[LDA] Ge6S3SeTe2 (space group Pm), neutral Te-on-Se antisite defect, supercell size: 48 atoms, reference: pure elements (remark: doubtful: it includes the strain energy of another functional's geometry): formation enthalpy = 0.41 eV
[HSE06] ScPtAg(100) slab (space group P4/nmm), film thickness 8.7 Å: workfunction = 3.76 eV
[rev-vdW-DF2] Mg3Pt2Au (space group P4/mmm), neutral missing Pt atom, supercell size: 54 atoms, reference: pure elements (remark: doubtful: it includes the strain energy of another functional's geometry): formation enthalpy = 1.84 eV
[r2SCAN+D3(BJ)] InGa2TeSe2 (space group P3m1), neutral missing Ga atom (next to 1 In and 3 Se), periodic cell with 48 atoms: largest atomic spin magnetic moment = 0.084 μB
[HSE06] Na3ErCl6 (space group P21/c): largest atomic spin magnetic moment = 2.959 μB
[r²SCAN] PbCd2ZnSe4 (space group Cm): cell volume per atom = 28.9 Å^3/atom
[HSEsol] Sr4Ni4Sn2Si3Ge3 (space group Cm): electronic density of states near the Fermi level (within about 0.4 eV) = 0.339 states/eV per atom
[HSE06] stannite CZGeSe, Ti-for-Ge substitution, substitution level 1/4 (remark: doubtful: it includes the strain energy of another functional's geometry): substitutional energy = -2.00 eV
[TM] La2W3O12 (space group C2/c), Pb substituting for W (4-fold site), 1 in 6: calculated HOMO-LUMO gap = 1.236 eV
[HSE06] Co2PtNi2Al5 (space group P4/mmm), (110) surface, 6.0 Å film: workfunction = 4.91 eV
[r²SCAN] K2NaYCl6 (space group R-3): cell volume per atom = 28.6 Å^3/atom
[r²SCAN] Ta2NbMo8 (space group C2/m): a = 16.26 Å, unit-cell parameter b = 3.185 Å, cell parameter along the c axis = 7.137 Å, crystallographic density D_x = 11.39 g/cm³, ⟨d_NN⟩ = 2.738 Å, lattice angle β of the conventional cell = 105.4 degrees
[r2SCAN+rVV10] CsSnFBr2 (space group P-1), neutral Br self-interstitial, supercell size: 30 atoms, reference: pure elements (remark: doubtful: it includes the strain energy of another functional's geometry): formation enthalpy = 0.29 eV
[GW (G0W0 from r2SCAN)] Ba4SiGe(11-20) slab (space group R-3m), film thickness 5.5 Å: calculated E_g = 0.69 eV
[LDA] Mn3Sn (space group P63/mmc), Lu-for-Mn substitution, substitution level 1/18 (remark: doubtful: it includes the strain energy of another functional's geometry): substitutional energy = 0.69 eV
[HSE06] Cd5Zn3Se8 (space group P3m1), neutral Cd-on-Zn antisite defect (site 3 of 3), periodic cell with 48 atoms: mean radial shift ⟨Δr⟩ of the defect's first neighbours (negative if inward) = 0.144 Å, max. displacement of host atoms = 0.153 Å
[HSE06] Sc6Sn2N (space group Fm-3m), (111) surface, 15.4 Å film (remark: doubtful: it includes the strain energy of another functional's geometry): surface energy σ = 1.11 J m⁻²
[MACE-MPA-0 (machine-learned potential)] MoReS2Te2 (space group P3m1), Nb-for-Re substitution (site 1 of 2), substitution level 1/6 (remark: doubtful: it includes the strain energy of another functional's geometry): substitutional energy = -2.32 eV
[rVV10] GaAlSe3 (space group Cmc21): formation energy from the elements = -0.67 eV/atom
[r²SCAN] Sc9ZrIn2 (space group P4/mmm), Y substituting for Sc (site 1 of 4), 1 in 18: electronic density of states near the Fermi level (within about 0.4 eV) = 1.304 states/eV per atom
[r²SCAN] rhombohedral barium cerium oxide (space group R-3c): cell volume per atom = 17.1 Å^3/atom [experiment: volume 17.32 Å³/atom (diffraction)]
[r²SCAN] Cr23C6 (space group Fm-3m), Be-for-Cr substitution (12-fold site), substitution level 1/23: substitutional energy = -1.37 eV
[PET-OMat-S (machine-learned potential)] MgNi2In (space group P63/mmc): formation energy from the elements = -0.16 eV/atom
[PET-MAD-S 1.6+D3(BJ) (machine-learned potential)] Fr2ThI6 (space group P-3m1): cell volume per atom = 49.0 Å^3/atom
[LDA] Sc8Te (space group P-62m) (remark: doubtful: it includes the strain energy of another functional's geometry): formation energy from the elements = -0.26 eV/atom
[HSE06] NiTa2Se6, P-for-Se substitution (site 2 of 3) in a sheet, substitution level 1/18: electronic density of states near the Fermi level (within about 0.4 eV) = 0.118 states/eV per atom
[PBEsol] SmScGe (space group I4/mmm): electronic density of states near the Fermi level (within about 0.2 eV) = 4.168 states/eV per atom, spin polarization around the Fermi energy = 91.29 %, largest atomic spin magnetic moment = 5.654 μB
[optB88-vdW] copper(II) aluminate (space group Fddd), Ge-for-Cu substitution, substitution level 1/4 (remark: doubtful: it includes the strain energy of another functional's geometry): substitutional energy = -2.21 eV
[r²SCAN] Ti2Ni2Sn (space group P42/mnm): a = 6.766 Å, cell parameter along the c axis = 6.413 Å
[HSE06] GaMoO4F(100) slab (space group P4/nmm), film thickness 6.8 Å: conduction band minimum below the vacuum level = 4.29 eV
[PBEsol] BaZnO2 (space group Pnma), (100) surface, 9.0 Å film: calculated lowest direct band-gap energy E_dir = 1.544 eV
[mTASK] PdCr2Te4 (space group I41/amd), neutral missing Cr atom, periodic cell with 28 atoms: electronic density of states near the Fermi level (within about 0.4 eV) = 0.486 states/eV per atom, spin polarization around the Fermi energy = -18.26 %, net μ_spin per cell = 20.02 μB, largest atomic spin magnetic moment = 3.734 μB